DFT results

We ran PET-MAD-S 1.6 (machine-learned potential) on beta-WP2 and found that its cell volume per atom is 14.8 A^3/atom. Experiment gives it a volume of 14.64 Å³/atom (diffraction).